DFT results

LiAgTa2S6 (space group R3, No. 146)
functional: r2SCAN meta-GGA
remark: doubtful
ε(0): 43.5

ordered Ga0.75Al0.25P (space group Amm2, No. 38)
functional: GFN1-xTB (tight binding)
volume per atom: 22.2 Å³/atom

Hg3Zn3Se4Te2 (space group Cm, No. 8)
functional: PET-OMat-S+D3(BJ) (machine-learned potential)
volume per atom: 27.8 Å³/atom

PdNiAuIn (space group Pmmm), -3% biaxial strain in the (001) plane
functional: OFR2
volume per atom: 14.9 Å³/atom

InZnF3 (space group Pm-3m, No. 221)
functional: vdW-DF-cx
conduction-band effective mass: 0.46 m_0

silver aluminate (AgAlO2) (space group P63/mmc, No. 194), +1% strain applied along the [0001] axis
functional: DFT (PBEsol)
remark: without LO-TO splitting
highest phonon wavenumber at q = 0 (without LO–TO splitting): 774 cm⁻¹
measured: unstrained AgAlO2 (3-layer polytype, R-3m): highest zone-centre phonon 711 cm⁻¹ (powder, Raman)

Cd5Al3 (space group P4/mmm, No. 123)
functional: DFT (PBEsol)
volume per atom: 19.6 Å³/atom

gamma'-MoC (space group P63/mmc), on the lattice of MoN
functional: HSE06 hybrid DFT
minimum optical phonon frequency ω_min at the Γ point (imaginary modes negative): 163.9 cm⁻¹

SrAlB2O6 (space group R-3)
functional: DFT (PBEsol)
C33: 97.56 GPa
C44: 25.03 GPa
Poisson's ratio νH in the Hill approximation: 0.335
longitudinal sound velocity vl (polycrystalline): 6.629 km s⁻¹
transverse sound velocity vt of the polycrystalline aggregate: 3.302 km s⁻¹
Debye temperature from elastic constants: 499.3 K

TaMo8 (space group I4/mmm, No. 139)
functional: EAM (force field)
volume per atom: 15.8 Å³/atom

cadmium oxide (CdO) (space group P3m1, No. 156)
functional: r²SCAN+D3(BJ)
remark: doubtful: the gap is so narrow that the bands may be crossed or inverted
calculated VBM–CBM gap: 0.12 eV
measured: CdO (phase not stated): band gap 0.84 eV (100 K, indirect, thermoreflectance)

4Hb-tantalum disulfide
functional: r²SCAN+D3(BJ)
minimum optical phonon frequency ω_min at the Γ point (imaginary modes negative): 19.47 cm⁻¹